DFT results

rhombohedral Ba$_3$Cr$_2$O$_8$ in R$\bar{3}$m
functional: DFT (r2SCAN)
remark: the magnetic order is undecided
magnetic moment per atom: 0.00 μB per atom

monoclinic P$_4$S$_5$ in P2$_1$
functional: DFT (r2SCAN)
formation energy: -0.20 eV per atom
measured: formation enthalpy -72.8 kcal/mol (298 K)

TlAs in P-1
functional: r2SCAN+rVV10
magnetic moment per atom: 0.00 μB per atom

tetragonal Ga$_4$GeSb$_2$Te in I$\bar{4}$
functional: the study of doping limits (r2SCAN, against HSE06's band edges)
E$_F$ − E$_V$ at the p-type doping limit: -0.02 eV
n-type Fermi-level limit below E$_C$: 0.50 eV
larger of the doping-limit offsets E$_C$ − E$_{lim}$(n) and E$_{lim}$(p) − E$_V$: 0.50 eV

cubic ScFeCo$_2$(110) surface in Fm$\bar{3}$m, slab: large
functional: RPBE
H adsorption energy (RPBE): -0.62 eV
S adsorption energy (RPBE): -2.66 eV
RPBE adsorption energy of H relative to that of S: 2.04 eV

TaNbO4 in C2/m
functional: DFT (r2SCAN)
magnetic moment per atom: 0.00 μB per atom

rucklidgeite (PbBi$_2$Te$_4$)
functional: hybrid DFT (HSE06)
calculated lowest direct bandgap: 0.93 eV
calculated electronic band gap E$_g$ with SOC included: 0.10 eV
measured: band gap 0.23 eV (an indirect gap, at 17 K, by angle-resolved photoemission, on a single crystal)

monoclinic Cu$_2$SnBr$_6$ in P2$_1$/c
functional: r2SCAN+rVV10
volumetric mass density: 4.93 g/cm^3
energy relative to competing phases: 33 meV/atom
E$_{coh}$: 2.84 eV per atom

tetragonal MnNi$_6$As in P4/mmm
functional: DFT (r2SCAN)
magnetic moment per atom: 0.87 μB per atom

orthorhombic CuHg$_2$AlSe$_4$ in Pmn2$_1$
functional: the study of doping limits (r2SCAN, against HSE06's band edges)
n-type Fermi-level limit below E$_C$: -0.09 eV
E$_F$ − E$_V$ at the p-type doping limit: 0.30 eV
lesser of the p-type doping limit above E$_V$ and the n-type doping limit below E$_C$: -0.09 eV

BaNpO3 in Pm-3m
functional: r2SCAN+rVV10
magnetic moment per atom: 0.00 μB per atom

gamma-TiAl in P4/mmm
functional: DFT-PBEsol
magnetic moment per atom: 0.00 μB per atom

triclinic RuIn$_{32}$As$_7$P$_{24}$(10$\bar{1}$) surface in P1
functional: DFT (r2SCAN)
surface energy per unit area: 0.65 J/m2

orthorhombic HfMoTc(131) surface in Cmcm
functional: DFT (r2SCAN)
E$_{vac}$ − E$_F$: 4.40 eV

orthorhombic Sc$_6$GaS$_4$(130) surface in Cmcm
functional: DFT-PBEsol
surface energy per unit area: 0.91 J/m2

tetragonal Gd$_5$Pt$_2$Sb in I4/mcm
functional: DFT (r2SCAN)
formation energy: -1.04 eV per atom